Calculated properties

compound & functional & atomic volume [A^3/atom] & experiment \\
\hline
bixbyite La2O3 & GGA-PBE & 19 & volume = 18.62 Å³/atom (diffraction) \\